Calculated properties

| crystal | space group | functional | remark | result | measured |
|---|---|---|---|---|---|
| BaLa2In2O7 | P42/mnm | r2SCAN | - | calculated direct gap E_g^dir 3.27 eV | - |
| Cu2MnGeSe4 | Pmn21 | r2SCAN | - | calculated direct gap E_g^dir 0.58 eV | band gap 1.48 eV |
| Pb₂TmSbO₆ | R-3, No. 148 | r2SCAN | 4f levels left out | calculated direct gap E_g^dir 3.34 eV | - |
| BeBr2 | Ibam | r²SCAN+rVV10 | - | calculated direct gap E_g^dir 6.00 eV | - |
| RbTiBr3 | P-1 | r²SCAN+U+rVV10 | - | calculated direct gap E_g^dir 2.20 eV | - |
| La2SnO5 | Pnma | r2SCAN | - | calculated direct gap E_g^dir 3.50 eV; calculated band gap with SOC 3.48 eV | - |
| NaCa₄(BO₃)₃ | Ama2, No. 40 | r2SCAN | - | calculated direct gap E_g^dir 4.88 eV | - |
| BaCu₂Se₂ | Pnma, No. 62 | r2SCAN | - | calculated direct gap E_g^dir 0.99 eV | band gap 1.8 eV (powder, 295 K, diffuse reflectance) |
| RbSr₂Nb₃O₁₀ | P4/mmm, No. 123 | r2SCAN | - | calculated direct gap E_g^dir 2.37 eV | - |
| Rb2MnS2 | Ibam | r²SCAN+rVV10 | - | calculated direct gap E_g^dir 2.75 eV | - |
| WTe₂ | P-6m2, No. 187 | r²SCAN+rVV10 | - | calculated direct gap E_g^dir 1.10 eV; calculated band gap with SOC 0.77 eV | WTe2 (1T', 6-layer polytype): band gap 0.06 eV (quantum spin Hall monolayer on bilayer graphene/6H-SiC, ARPES) |
| KTlO₂ | R-3m, No. 166 | r2SCAN | - | calculated direct gap E_g^dir 1.42 eV; calculated band gap with SOC 1.25 eV | - |
| ZnGa₂Se₃S | P1, No. 1 | r2SCAN | - | calculated direct gap E_g^dir 2.20 eV | - |
| Sb₄Te₃Se₃ | Cm, No. 8 | r²SCAN+rVV10 | - | calculated direct gap E_g^dir 0.23 eV; calculated band gap with SOC 0.00 eV | Sb2Se1.5Te1.5 (alloy): optical gap 0.09 eV (optical properties) |
| Ca₂(C₂O₄)Cl₂·2H₂O | C2/m, No. 12 | r2SCAN | - | calculated direct gap E_g^dir 4.20 eV | - |
| Ni₉O₁₀ | P-1, No. 2 | r²SCAN+U | - | calculated direct gap E_g^dir 0.75 eV | - |